First-principles data

When SnTe [R3m] is calculated with DFT (PBEsol), the Voigt–Reuss–Hill shear modulus is 30.84 GPa, the aggregate Young's modulus Y (VRH) is 75.91 GPa, the C11 is 86.80 GPa, the C12 is 18.83 GPa, the C13 is 35.53 GPa and the C33 is 69.48 GPa. When SnTe (Fm-3m) is measured, the shear modulus is 20.8 GPa (isotropic average of measured elastic constants) and the Young's modulus is 51.2 GPa (ultrasonic pulse echo).
We ran PET-OMat-S+D3(BJ) (machine-learned potential) on hexagonal Gd2O3 [P-3m1, No. 164] and found that its Voigt–Reuss–Hill shear modulus is 44.50 GPa, its aggregate Young's modulus Y (VRH) is 120.5 GPa, its C11 is 233.4 GPa, its C12 is 143.1 GPa, its C13 is 92.86 GPa and its C33 is 160.1 GPa. In experiments on Gd2O3 (C2/m), the shear modulus is 58.8 GPa (polycrystal, room-temperature moduli extrapolated linearly to zero porosity) and the Young's modulus is 157 GPa (powder, sonic resonance).
When Co2PtSi6 [Immm] is calculated with MACE-MPA-0 (machine-learned potential), the Voigt–Reuss–Hill shear modulus is 42.67 GPa and the aggregate Young's modulus Y (VRH) is 117.6 GPa.
We ran PET-OMat-S (machine-learned potential) on LiScCo4Se8 [F-43m, No. 216] and found that its Voigt–Reuss–Hill shear modulus is 6.35 GPa, its aggregate Young's modulus Y (VRH) is 18.50 GPa, its C11 is 73.94 GPa, its C12 is 68.00 GPa, its C44 is 10.51 GPa and its Voigt-Reuss-Hill Poisson ratio ν_VRH is 0.456.